Computed values

Task: estimate the LAK result for cubic AgNi$_{2}$Al (space group F-43m) (at a pressure of 12 GPa).
Answer: volume per atom 13 Å^3/atom

Q: What does PBE give for ZnAl (space group Cm)?
A: The volume per atom is 16 Å^3/atom.

Q: What does PBEsol give for monoclinic SnGe$_{2}$O$_{6}$ (space group C2/c) (biaxially strained by +0.5% in the (001) plane)?
A: The volume per atom is 13 Å^3/atom.

Q: What does rigid-ion Morse (force field) give for 2H-CuAlO2 (space group P63/mmc) (at 5 GPa)?
A: The volume per atom is 10 Å^3/atom.
In the lab, CuAlO2 (P63/mmc) at ambient pressure shows a volume of 9.99 Å³/atom (diffraction).

Task: estimate the PBE result for L12 PtCu$_{3}$.
Answer: volume per atom 13 Å^3/atom

Task: estimate the SevenNet-l3i5 (machine-learned potential) result for orthorhombic CoNi$_{2}$RhAl$_{4}$ (space group Pmmm).
Answer: volume per atom 13 Å^3/atom

Q: What does r2SCAN give for monoclinic Ti$_{2}$GeO$_{6}$ (space group C2)?
A: The volume per atom is 16 Å^3/atom.

Q: What does PBEsol give for hexagonal TiCuBi (space group P6$_{3}$/mmc)?
A: The volume per atom is 18 Å^3/atom.

Q: What does PBE+U give for tetragonal Rb$_{3}$MgCo$_{2}$F$_{9}$ (space group P4/mmm)?
A: The volume per atom is 14 Å^3/atom.

Task: estimate the rigid-ion Morse (force field) result for monoclinic MgZn$_{3}$O$_{4}$ (space group Cm) (uniaxial strain ∥ [001]: -0.5%).
Answer: volume per atom 12 Å^3/atom

Q: What does RPBE+U give for cubic Ca$_{3}$VO$_{4}$ (space group Pm-3m)?
A: The volume per atom is 14 Å^3/atom.

Task: estimate the PBE result for Ti2NbN3 (space group Immm) (-1% biaxial strain in the (100) plane).
Answer: volume per atom 10 Å^3/atom

Task: estimate the PBE result for tetragonal ScCoNiSi$_{3}$ (space group I4/mmm).
Answer: volume per atom 14 Å^3/atom

Task: estimate the EAM (force field) result for Cu2NiAg (space group F-43m) (at 10 GPa).
Answer: volume per atom 13 Å^3/atom

Q: What does PBE give for orthorhombic Mn$_{3}$CoNi$_{4}$ (space group Cmmm)?
A: The volume per atom is 12 Å^3/atom.

Q: What does GFN1-xTB (tight binding) give for β-silicon nitride (space group P6$_{3}$/m) (biaxially strained by +1% in the (10-10) plane)?
A: The volume per atom is 11 Å^3/atom.
As measured, unstrained Si3N4 (P63/m) has a volume of 10.40 Å³/atom (295 K, diffraction).

Q: What does PBE give for trigonal HgSiN$_{2}$ (space group P3m1)?
A: The volume per atom is 13 Å^3/atom.

Q: What does MACE-MPA-0+D3(BJ) (machine-learned potential) give for orthorhombic Si$_{2}$CO$_{6}$ (space group C222)?
A: The volume per atom is 12 Å^3/atom.

Q: What does AM05 give for Ba3SrTa2O9 (space group P-3m1) (-2% biaxial strain in the (11-20) plane)?
A: The volume per atom is 15 Å^3/atom.
In experiments on unstrained Ba3SrTa2O9 (P63/mmc), the volume is 16.34 Å³/atom (diffraction).

Task: estimate the PBE+D3(BJ) result for rhombohedral InGaSSe (space group R3m).
Answer: volume per atom 25 Å^3/atom

Task: estimate the PBEsol result for tetragonal lithium hexafluoromanganate(IV) (Li$_{2}$MnF$_{6}$) (space group P4$_{2}$/mnm) (biaxially strained by -2.4% in the (001) plane).
Answer: volume per atom 10 Å^3/atom
In the lab, unstrained Li2MnF6 (P-3m1) shows a volume of 10.44 Å³/atom (diffraction).

Task: estimate the PET-OMAD-S (machine-learned potential) result for rhombohedral InAl$_{3}$Sb$_{4}$ (space group R3m).
Answer: volume per atom 30 Å^3/atom

Q: What does PET-OMat-S (machine-learned potential) give for tetragonal NaSmS$_{2}$ (space group P4/mmm) (biaxially strained by -1.6% in the (001) plane)?
A: The volume per atom is 22 Å^3/atom.

Task: estimate the PET-OMat-S (machine-learned potential) result for hexagonal Sc$_{2}$Ni$_{2}$N$_{3}$Cl$_{3}$ (space group P-6m2).
Answer: volume per atom 15 Å^3/atom